DFT results

Within r2SCAN, A15 Nb3Ge (Pm-3n) is found to have a V/N of 17.0 Å3/atom. As measured, it has a volume of 17.25 Å³/atom (diffraction).
Within TM, Al4NiPtRu2 (P4mm) is found to have a D(E) averaged from about 0.2 eV below to about 0.2 eV above E_F of 0.424 states/eV per atom.
Within r2SCAN, AlGa3InN5 (R3m) is found to have a V/N of 9.8 Å3/atom.
Within PET-OMat-S (machine-learned potential), orthorhombic AgInS2 is found to have a V/N of 25.3 Å3/atom. In the lab, AgInS2 (Pna21) shows a volume of 24.22 Å³/atom (diffraction).
Within SevenNet-0 (machine-learned potential), β-quartz-type AlO4P is found to have a ΔE_f of -2.69 eV per atom. Measurements on AlO4P (berlinite, P3121) find a formation enthalpy of -1692 kJ/mol (298 K).
Mg2Si2SbPAs2 (C2) (on the lattice of Cd2Si2SbPAs2) was studied in EV93, where its theoretical E_g^dir equals 1.446 eV.
Within PET-OMAD-S (machine-learned potential), ordered Sn0.8Ge0.2Te (I4/mmm) (uniaxially strained by +3% along [001]) is found to have a V/N of 30.8 Å3/atom.
Within HSE03, AlRhRuTi (F-43m) is found to have a theoretical E_g^dir of 0.376 eV.